## clinopyroxene LiCrGe2O6 [No. 14]
LAK results
formation energy: -2.11 eV/atom

## LiNb3O8 [No. 14]
PBE0 results
static dielectric constant: 34.8
experiment: static permittivity = 34 (ceramic, at microwave frequency)

## tetragonal CsPb2Br5
r2SCAN+rVV10, Reuss's bound, as under hydrostatic pressure results
bulk modulus: 17 GPa
experiment: bulk modulus = 11.5 GPa (tetragonal layered, high-pressure diffraction)

## apatite Ca5(PO4)3F
rVV10 results
lattice constant a: 9.431 Å
lattice constant c: 6.895 Å
experiment: a = 9.36, c = 6.88 Å (apatite, X-ray diffraction)

## Ba3Tb2P4S16 [No. 60]
vdW-DF3-opt2 results
lattice constant a: 18.999 Å
lattice constant b: 10.213 Å
lattice constant c: 12.576 Å
experiment: a = 19.113, b = 10.261, c = 12.616 Å (293 K, diffraction, on the paper's own axes)

## NbS2Cl2 [No. 12]
r2SCAN results
cohesive energy: 4.23 eV per atom

## B1 RbI
r2SCAN results
static dielectric constant: 4.8
experiment: static permittivity = 4.94 (rock salt)

## Nb2CAs MAX phase
rVV10 results
volume: 14.8 Å³/atom

## ZrSeS [No. 156]
optB88-vdW results
volume: 24.3 Å³/atom

## Zn2Mo3O8 [No. 186]
r2SCANh results
lattice constant a: 5.744 Å
lattice constant c: 9.912 Å
experiment: a = 5.776 Å (synchrotron powder diffraction)

## cubic perovskite KMnF3 [Pm-3m]
vdW-DF-cx results
isotropic shear modulus: 29.0 GPa
isotropic Young's modulus: 75.6 GPa
isotropic Poisson's ratio: 0.305
elastic constant C11: 114 GPa
elastic constant C12: 39.8 GPa
elastic constant C13: 39.8 GPa
experiment: shear modulus = 30.96 GPa (cubic perovskite, 298 K, Hill average of single-crystal elastic constants, ultrasonic pulse), Poisson's ratio = 0.294 (perovskite, single crystal, 298 K, Hill average of single-crystal constants, ultrasonic pulse), C11 = 115.3 GPa (perovskite, 293 K, sound velocity), C12 = 40.5 GPa (cubic, single crystal, Brillouin scattering)

## orthorhombic LaGaO3
vdW-DF-cx results
formation energy: -2.83 eV/atom

## magnesite (MgCO3) [R-3c]
LAK results
lattice constant a: 4.634 Å
lattice constant c: 14.975 Å
experiment: a = 4.633, c = 15.016 Å (magnesite, synthetic)

## K2CuIn3Se6 [C2/c]
vdW-DF-cx results
volume: 29.1 Å³/atom
experiment: volume = 28.88 Å³/atom (293 K, diffraction)

## Na2SrGeS4 [No. 161]
OFR2 results
calculated least direct gap: 2.83 eV
experiment: band gap = 3.8 eV (powder, optical absorption edge)

## β-Ti3Au [Pm-3n]
optB88-vdW results
formation energy: -0.39 eV/atom

## orthorhombic perovskite SrHfO3 [No. 62]
HSE06, corrected for spin-orbit coupling results
calculated band gap: 5.76 eV
experiment: SrHfO3 (Pnma): band gap = 6.1 eV (film, spectroscopic ellipsometry)

## ZrPt [No. 63]
r2SCAN+D4 results
lattice constant a: 3.431 Å
lattice constant b: 10.377 Å
lattice constant c: 4.275 Å

## NaCl-type CsH
B3LYP results
lattice constant a: 6.520 Å
experiment: a = 6.38 Å (NaCl type (B1))

## pyrite-type OsS2
rVV10 results
formation energy: -0.39 eV/atom
experiment: formation enthalpy = -146.02 kJ/mol (298 K)

## MoPt2-type VPt2
vdW-DF-cx results
formation energy: -0.57 eV/atom
experiment: formation enthalpy = -111.6 kJ/mol, or -0.3856 eV/atom (direct synthesis calorimetry at 1473 K)

## cubic BaSnO3
r2SCAN+rVV10 results
longitudinal speed of sound: 6.49 km/s
transverse speed of sound: 3.82 km/s
Debye temperature: 524 K
experiment: longitudinal speed of sound = 6150 m/s, or 6.15 km/s (cubic, single crystal, 298 K), transverse speed of sound = 3814 m/s (cubic, ceramic, ultrasonic pulse-echo), Debye temperature = 497 K (cubic, single crystal, calorimetric, undoped, flux-grown, specific heat)

## cubic PrH2
r2SCAN results
lattice constant a: 5.559 Å
experiment: a = 5.516 Å (fluorite, 298 K)

## CsPbI2Br [No. 62], r2SCAN+rVV10 optimized structure
mBJ results
calculated band gap: 2.40 eV

## chalcopyrite ZnSiAs2
HSE06 results
volume: 21.7 Å³/atom

## monoclinic MoO2 [P21/c]
B3LYP results
spin moment of Mo: 0.49 μB

## EuBiW2O9 [No. 62]
HSE06, corrected for spin-orbit coupling results
formation energy: -2.15 eV/atom

## YAu3 [Pmmn]
MS2 results
lattice constant a: 4.973 Å
lattice constant b: 6.072 Å
lattice constant c: 5.096 Å

## cyanospinel K2Cd(CN)4
vdW-DF-cx results
elastic constant C33: 19.9 GPa
elastic constant C44: 2.5 GPa
elastic constant C66: 2.5 GPa

## CrAs [No. 62]
AM05 results
formation energy: -0.21 eV/atom

## rock-salt LiBr [No. 225]
r2SCAN0 results
static dielectric constant: 14.4
experiment: static permittivity = 13.2 (NaCl type, infrared reflectivity oscillator fit)

## Tl2CdSnSe4 [I-42m]
optB88-vdW results
volume: 28.8 Å³/atom